BiSbO4 in Cmmm, at 4 GPa by SevenNet-l3i5+D3(BJ) (machine-learned potential) (remark: without LO-TO splitting) → top zone-centre optical mode 709 cm-1; vs expt.: BiSbO4 (C2/c) at ambient pressure: highest zone-centre phonon 783 cm⁻¹ (powder, Raman)
TiTaC2 in Pmmn, +1.5% shear strain between [001] and [100] by PET-MAD-S 1.6 (machine-learned potential) (remark: without LO-TO splitting) → top zone-centre optical mode 640 cm-1
W3TeO12 in Pmmm by MACE-MPA-0 (machine-learned potential) (remark: without LO-TO splitting) → top zone-centre optical mode 954 cm-1
MgCdTe2 in P-4m2, uniaxial strain ∥ [001]: -2.4%, transverse dimensions constant by GGA-PBE (remark: without LO-TO splitting) → top zone-centre optical mode 251 cm-1
Ag2CuAl in P4/mmm, P = 16 GPa by GGA-PBEsol (remark: without LO-TO splitting) → top zone-centre optical mode 315 cm-1
indium(III) phosphide (InP), -4.5% isotropic strain within the (001) plane by GGA-PBE (remark: without LO-TO splitting) → top zone-centre optical mode 308 cm-1; vs expt.: unstrained InP (zinc blende, F-43m): highest zone-centre phonon 305 cm⁻¹ (single crystal, 300 K, Raman scattering)
SnSiO4 in Pnc2 by SevenNet-0 (machine-learned potential) (remark: doubtful: it relaxed to a cell whose proportions differ from the given one's by over 8%; without LO-TO splitting) → top zone-centre optical mode 895 cm-1
BaAlSiH in P3m1 by PBEsol+D3(BJ) (remark: without LO-TO splitting) → top zone-centre optical mode 1254 cm-1
NbSSe, 2D form by MACE-MPA-0 (machine-learned potential) (remark: without LO-TO splitting) → top zone-centre optical mode 350 cm-1
CuAu-ordered copper indium selenide, +2% equibiaxial strain in (001), other strain components zero by PBEsol+D3 (remark: without LO-TO splitting) → top zone-centre optical mode 205 cm-1; vs expt.: unstrained CuInSe2 (I-42d): highest zone-centre phonon 212 cm⁻¹ (unpolarised far-infrared reflectivity)
H2SnMoO6 in R-3 by PET-OMAD-S (machine-learned potential) (remark: without LO-TO splitting) → top zone-centre optical mode 1318 cm-1
InAlAsSb in R3m by GGA-PBEsol (remark: without LO-TO splitting) → top zone-centre optical mode 346 cm-1
B1 indium(III) nitride by GGA-PBEsol (remark: without LO-TO splitting) → top zone-centre optical mode 274 cm-1; vs expt.: InN (F-43m): highest zone-centre phonon 457 cm⁻¹ (film, Raman scattering)
Li2TaAsO6 in R3 by GGA-PBE (remark: without LO-TO splitting) → top zone-centre optical mode 833 cm-1
ScGaN2 in R-3m by PET-OMat-S (machine-learned potential) (remark: without LO-TO splitting) → top zone-centre optical mode 616 cm-1
AlGaP2 in P-4m2, uniaxial strain ∥ [110]: -2.25%, transverse dimensions constant by GGA-PBE (remark: without LO-TO splitting) → top zone-centre optical mode 436 cm-1
SrAgOF in P4/nmm by PET-OMat-S (machine-learned potential) (remark: without LO-TO splitting) → top zone-centre optical mode 361 cm-1
Sr2LuNbO6 in P4/mmm by SevenNet-l3i5 (machine-learned potential) (remark: without LO-TO splitting) → top zone-centre optical mode 783 cm-1
AlB3As4 in Imm2 by PBE+D3(BJ) (remark: without LO-TO splitting) → top zone-centre optical mode 890 cm-1
BiSbSeTe2, sheet, +2% biaxial strain in its plane by PET-OMAD-S (machine-learned potential) (remark: without LO-TO splitting) → top zone-centre optical mode 173 cm-1
Sc5Ga2N7 in C2/m by PET-OMAD-S (machine-learned potential) (remark: without LO-TO splitting) → top zone-centre optical mode 667 cm-1
beta-magnesium dichloride in P-3m1, +0.5% isotropic strain within the (0001) plane by PBEsol+D3(BJ) (remark: without LO-TO splitting) → top zone-centre optical mode 368 cm-1
CoPtFe2 in Pmmm by SevenNet-0 (machine-learned potential) (remark: without LO-TO splitting) → top zone-centre optical mode 278 cm-1
Ga5NAs4 in R3m by PET-OMat-S (machine-learned potential) (remark: without LO-TO splitting) → top zone-centre optical mode 547 cm-1
CdHgS2 in P3m1, +1.5% equibiaxial strain in (0001), other strain components zero by PET-OMAD-S (machine-learned potential) (remark: without LO-TO splitting) → top zone-centre optical mode 278 cm-1
K2TaNbO6 in Pm by PET-MAD-S 1.6 (machine-learned potential) (remark: without LO-TO splitting) → top zone-centre optical mode 771 cm-1
4H-carborundum, +0.5% isotropic strain within the (0001) plane by non-SCC DFTB (tight binding) (remark: without LO-TO splitting) → top zone-centre optical mode 791 cm-1; vs expt.: unstrained SiC (3-layer polytype, F-43m): highest zone-centre phonon 795 cm⁻¹ (Raman)
Al4PSb3 in Pmm2, +1% biaxial strain in the (001) plane by GGA-PBEsol (remark: without LO-TO splitting) → top zone-centre optical mode 389 cm-1
lead titanium oxide (PbTiO3) in Amm2 by GGA-PBEsol (remark: without LO-TO splitting) → top zone-centre optical mode 577 cm-1; vs expt.: PbTiO3 (tetragonal perovskite, P4mm): highest zone-centre phonon 626.8 cm⁻¹ (ceramic, 300 K, unpolarised Raman)
RhFeCoSi in F-43m by MACE-MPA-0 (machine-learned potential) (remark: without LO-TO splitting) → top zone-centre optical mode 276 cm-1
Ag2S in Cmcm, -0.5% biaxial strain in the (001) plane by MACE-MPA-0 (machine-learned potential) (remark: doubtful: it relaxed to a cell whose proportions differ from the given one's by over 8%; without LO-TO splitting) → top zone-centre optical mode 318 cm-1
gallium(III) arsenide (GaAs) in P63mc, at the lattice parameters of InAs by GGA-PBE (remark: without LO-TO splitting) → top zone-centre optical mode 195 cm-1; vs expt.: unstrained GaAs (F-43m): highest zone-centre phonon 268.2 cm⁻¹ (far-infrared ellipsometry)